DFT results

- tetragonal SrTi2Ir3 (P4/mmm, No. 123): HISS volume per atom 17.0 Å3/atom
- monoclinic Mg2CdHgZn2Te6 (P2, No. 3), ε_biax = +1.2% in the (001) plane: PBEsol volume per atom 28.6 Å3/atom
- cubic ZrRuNiZn (F-43m, No. 216): MACE-MPA-0 (machine-learned potential) volume per atom 15.0 Å3/atom
- Zr3N4 (C2/m): PBEsol (remark: doubtful: two programs disagree under PBEsol) volume per atom 13.3 Å3/atom [experiment: Zr3N4 (I-43d): volume 10.94 Å³/atom (diffraction)]
- In2Si2O7 (C2/m): PBEsol volume per atom 12.1 Å3/atom [experiment: volume 11.89 Å³/atom (300 K, diffraction)]
- orthorhombic LaTeCl (Pnma, No. 62): r2SCAN volume per atom 28.7 Å3/atom
- SiC (P3m1): MS-B86bl volume per atom 10.5 Å3/atom [experiment: SiC (R3m): volume 10.36 Å³/atom (diffraction)]
- tetragonal Sc2TiGaO (P4/mmm, No. 123): TM volume per atom 15.5 Å3/atom